First-principles data

r²SCAN predicts that Ba3WN3 (Cmcm) has a ΔEf of -0.92 eV/atom.

HSE06 gives SnPt3 (No. 225) a ΔEf of -0.40 eV/atom. When SnPt3 (Pm-3m) is measured, the formation enthalpy is -200 kJ/mol (give or take 0.022, at 298 K, by direct calorimetry).

PET-OMat-S (machine-learned potential) predicts that IrFe6Si (No. 166) has a G_Hill of 74.12 GPa, an aggregate Young's modulus Y (VRH) of 191.6 GPa, a single-crystal elastic constant C11 of 292.9 GPa, a single-crystal elastic constant C12 of 98.12 GPa, a single-crystal elastic constant C13 of 74.24 GPa and a single-crystal elastic constant C33 of 307.4 GPa.

rev-vdW-DF2 predicts that Cr2Te2ClI (No. 25) has a D(E) averaged from about 0.2 eV below to about 0.2 eV above EF of 0.265 states/eV per atom, a spin polarisation in the vicinity of the Fermi level of 73.48 % and a max. atomic spin moment ms of 3.099 μ_B.

HSE06 gives Ti2Co4AlCu (P4/mmm) (at 10 GPa) a D(E) averaged from about 0.4 eV below to about 0.4 eV above EF of 0.178 states/eV per atom.

PBEsol predicts that CrRaS2 (No. 129) (+1.5% (001) biaxial strain) has a unit cell dimension a of 4.667 angstrom, a lattice constant c of 9.051 angstrom, a crystal density of 5.765 g cm⁻³, an average nearest-neighbor distance of 2.585 angstrom, a smallest first-neighbour distance of radium of 3.164 angstrom and a maximum first-shell Ra–neighbour separation r_max of 3.868 angstrom.

r²SCAN gives SnAu6Rb2Ge (No. 160) a unit cell dimension a of 7.024 angstrom, a lattice constant c of 18.46 angstrom, a crystal density of 9.751 g cm⁻³ and an average nearest-neighbor distance of 2.764 angstrom.

LDA gives Al5GaPAs2Sb3 (Cm) (remark: doubtful: it includes the strain energy of another functional's geometry) a ΔEf of -0.28 eV/atom.

PBEsol gives Sr2GeO4 (No. 70) (-0.8% strain applied along the [100] axis) a theoretical bandgap of 3.47 eV.

r²SCAN gives Rb4HfO4 (I-42m) an average volume per atom of 29.0 Å^3/atom.

HISS gives monoclinic BiBaO3 (No. 12) an average volume per atom of 16.2 Å^3/atom. Experimentally, BiBaO3 (C2/m) has a volume of 16.51 Å³/atom (diffraction).

GFN1-xTB (tight binding) predicts that In4As3Sb (P-4m2) has an average volume per atom of 29.7 Å^3/atom.